Calculated properties

Pb$_2$NiF$_6$ (P$\bar{3}$) (on the lattice of Sn2NiF6) was studied in rVV10 (remark: without LO-TO splitting), where its top optical phonon equals 406 cm-1.
In experiments on LuPO4 (I41/amd) at ambient pressure, the highest zone-centre phonon is 1067 cm⁻¹ (295 K, micro-Raman). Within r2SCAN meta-GGA, zircon-type LuPO$_4$ (at 6 GPa) (remark: without LO-TO splitting) is found to have a top optical phonon of 1100 cm-1.
KBr$_3$ (R$\bar{3}$m) was studied in DFT-LDA, where its volume equals 42.4 Å³/atom.
Fe$_3$Al$_2$Si (P4/mmm) was studied in HSE12, where its net moment equals 0.52 μB/atom.
Mg$_3$TaPd$_4$ (P4/mmm) was studied in HSE06 hybrid DFT, where its theoretical band gap equals 0.00 eV.
Within r2SCAN meta-GGA, Ca2BiIO6 (R3) is found to have a volume of 15.8 Å³/atom.
Within revTPSS, B$_2$GaAl$_2$N$_5$ (I$\bar{4}$m2) is found to have a hole mass (harmonic mean over directions) of 0.694 m_e.
InGa2PBi2 (I-4m2) was studied in r²SCAN+D3(BJ) (remark: doubtful: it includes the strain energy of another functional's geometry), where its energy of formation equals -0.05 eV/atom.
ScTi$_2$InN (P4/mmm) was studied in optPBE-vdW, where its volume equals 15.9 Å³/atom.
Within DFT (PBEsol), CsKPtH$_2$ (R3m) (on the lattice of CsRbPtH2) is found to have a theoretical band gap of 2.40 eV.
Within r²SCAN+rVV10, Ba2ZrPbO6 (I4/m) is found to have a volume of 15.1 Å³/atom.
Ca2Co2CSi (C2/m) was studied in r2SCAN meta-GGA, where its volume equals 16.9 Å³/atom.
FeSi (Pm-3m) (+1% biaxial strain in the (110) plane) was studied in CHGNet 0.3.0 (machine-learned potential), where its volume equals 10.6 Å³/atom.
WPt2Ni (Pmmm) was studied in HSE06 hybrid DFT (remark: without LO-TO splitting), where its top optical phonon equals 222 cm-1.
Within DFT-LDA, GaSb$_3$STe$_5$ (R3m) (at 4 GPa) is found to have a density of states within about 0.2 eV of the Fermi level of 0.169 states/eV per atom.
Within HSE06 hybrid DFT, Cs$_2$Rb$_2$NaAg$_3$S$_4$ (Fmm2) (on the lattice of Cs2Rb2K3NaS4) is found to have a theoretical band gap of 1.72 eV.
Mg$_2$Ta$_2$O$_7$ (Fd$\bar{3}$m) was studied in MS1, where its theoretical band gap equals 3.38 eV.
Within HSE12+SOC, Ba$_2$Sr$_2$Bi$_2$O (I4/mmm) is found to have a theoretical band gap of 0.85 eV.
In$_3$AlP$_4$ (I$\bar{4}$2m) was studied in HSE06 hybrid DFT (remark: without LO-TO splitting), where its top optical phonon equals 419 cm-1.
Within DFT (PBEsol), K$_2$NiBr$_5$ (I4mm) is found to have a net moment of 0.12 μB/atom.
Hf$_2$SiN$_4$ (P$\bar{3}$m1) was studied in SevenNet-0 (machine-learned potential), where its energy of formation equals -1.05 eV/atom.
Within MACE-MPA-0+D3(BJ) (machine-learned potential), Cd$_2$Sc$_3$InO$_8$ (R$\bar{3}$m) is found to have a transverse speed of sound in a polycrystal of 3.009 km/s and an elastic Debye temperature of 424.2 K.
As measured, BiSeBr (Pnma) has a highest zone-centre phonon of 180 cm⁻¹ (film, Raman). BiSeBr (P6$_3$mc) (+2.25% biaxial strain in the (0001) plane) was studied in PET-MAD-S 1.6+D3(BJ) (machine-learned potential) (remark: without LO-TO splitting), where its top optical phonon equals 181 cm-1.
Within PBEsol+DMFT, VSn2I6 (C2/m) is found to have a largest lasting moment of a d shell in the paramagnet of 3.005 μB and a largest instantaneous moment of a d shell of 3.086 μB.
VFe$_2$Ni (P4/mmm) (at 2.5 GPa) was studied in r2SCAN meta-GGA (remark: doubtful), where its lattice constant a equals 3.586 Å, its lattice constant c equals 3.563 Å, its density equals 8.020 g/cm³, its mean distance to the nearest neighbour equals 2.528 Å and its mean distance from the V site to its 12 nearest neighbours equals 2.530 Å.
Ga$_2$Al$_2$B$_2$Sb$_3$P$_3$ (C2) was studied in DFT-LDA, where its theoretical band gap equals 0.32 eV.
AgCu$_5$ (P4/mmm) (+0.75% uniaxial strain along [110]) was studied in DFT-LDA, where its theoretical band gap equals 0.00 eV.
TaVMoIr (F$\bar{4}$3m) was studied in r2SCAN meta-GGA, where its density equals 14.26 g/cm³, its mean distance to the nearest neighbour equals 2.699 Å, its lattice constant a equals 6.234 Å and its mean distance from the Ir site to its 8 nearest neighbours equals 2.699 Å.
Within HSE06 hybrid DFT, NbAl (Cmcm) is found to have a lowest optical phonon at the zone centre (negative if imaginary) of 121.2 cm⁻¹.
Within HSE06 hybrid DFT, ZrNbP$_2$ (R3m) is found to have a theoretical band gap of 0.00 eV.
Within DFT (PBEsol), NaGaH (R-3m) (remark: doubtful; without LO-TO splitting) is found to have a top optical phonon of 1408 cm-1.
Within r2SCAN meta-GGA, RbYLuF$_7$ (Amm2) (on the lattice of CsYLuF7) is found to have a static permittivity of 9.1.